Calculated properties

monoclinic YBi2O3Cl3 (space group P2_1/m) by r²SCAN+rVV10 => atomic volume 18.3 Å^3/atom
monoclinic CoFe4AlO8 (space group C2/m) by r²SCAN+U => atomic volume 10.4 Å^3/atom
monoclinic cobalt phosphosulfide (CoPS) (space group P2_1/c), spin polarization neglected by r2SCAN => atomic volume 13.4 Å^3/atom
orthorhombic PtGa2MoO6 (space group Cmmm) by r2SCAN => atomic volume 10.5 Å^3/atom
tetragonal TlAcTe2 (space group P4/mmm) by r²SCAN+rVV10 => atomic volume 34.5 Å^3/atom
monoclinic LiMn2TeO6 (space group Pc) by r2SCAN => atomic volume 11.1 Å^3/atom
tetragonal CaMnSi (space group P4/nmm) by r2SCAN => atomic volume 20.7 Å^3/atom [lab value: volume = 20.81 Å³/atom (diffraction)]
trigonal MnZrBr6 (space group P-31c) by r²SCAN+U+rVV10 => atomic volume 30.0 Å^3/atom
monoclinic antimony trisulfide (Sb2S3) (space group P2_1/m) by r²SCAN+rVV10 => atomic volume 27.5 Å^3/atom [lab value: Sb2S3 (Pnma): volume = 24.16 Å³/atom (diffraction)]
SrCaVO4 (space group P4/nmm) by r²SCAN+U => atomic volume 12.8 Å^3/atom
rhombohedral Li2HfI6 (space group R3) by r²SCAN+rVV10 => atomic volume 33.9 Å^3/atom
tetragonal Ca2Lu2Si2O (space group I4/mmm) by r2SCAN => atomic volume 22.2 Å^3/atom
Zr2Rh2In (space group P4/mbm) by PBE => atomic volume 19.0 Å^3/atom
cubic lithium orthoplumbate (Li4PbO4) (space group P-43m) by r²SCANh => atomic volume 10.6 Å^3/atom [lab value: Li4PbO4 (Cmcm): volume = 10.99 Å³/atom (diffraction)]
orthorhombic Ba2TaO3N (space group Cmcm) by r2SCAN => atomic volume 16.3 Å^3/atom
monoclinic Fe2SbF9 (space group C2) by PBE => atomic volume 14.4 Å^3/atom
rhombohedral NaLuO2 (space group R-3m) by r2SCAN => atomic volume 13.1 Å^3/atom
tetragonal LaIn7 (space group P4/mmm) by r2SCAN => atomic volume 26.7 Å^3/atom
hexagonal Sc3Mg2NiPb3 (space group P6_3/mcm) by r2SCAN => atomic volume 22.2 Å^3/atom
monoclinic arsenic trisulfide (As2S3) (space group Cm) by r²SCAN+rVV10 => atomic volume 25.8 Å^3/atom [lab value: As2S3 (P21/c): volume = 23.38 Å³/atom (diffraction)]
rhombohedral Rb3Cr2H9 (space group R3m) by r2SCAN => atomic volume 16.1 Å^3/atom
3R-indium monoselenide by vdW-DF3-opt2 => atomic volume 29.5 Å^3/atom
orthorhombic Au2HgP2 (space group Cmcm) by r²SCAN+rVV10 => atomic volume 20.6 Å^3/atom
orthorhombic PbFeO(BO3) (space group Pnma) by HSE06 => atomic volume 13.4 Å^3/atom [lab value: volume = 12.39 Å³/atom (293 K, diffraction)]
hexagonal LaAuSn (space group P-6m2) by r2SCAN => atomic volume 26.8 Å^3/atom
triclinic ordered Cs0.5Li0.5AsO3 (space group P1) by r2SCAN => atomic volume 16.5 Å^3/atom
tetragonal CaMgNi6C2 (space group P4/mmm) by PBE => atomic volume 11.7 Å^3/atom
cubic cesium silver antimony chloride by HSE06 => atomic volume 31.4 Å^3/atom [lab value: volume = 30.32 Å³/atom (213 K, diffraction)]
orthorhombic MgNiGa (space group Imma) by r2SCAN => atomic volume 14.4 Å^3/atom
InGaS2 (space group P2/m) by r2SCAN => atomic volume 24.5 Å^3/atom
monoclinic copper(II) chloride (CuCl2) (space group P2_1/c) by r²SCAN+D4 => atomic volume 19.6 Å^3/atom [lab value: CuCl2 (C2/m): volume = 21.92 Å³/atom (diffraction)]
tetragonal Ti2NbRu (space group P4/nmm) by PBEsol => atomic volume 15.4 Å^3/atom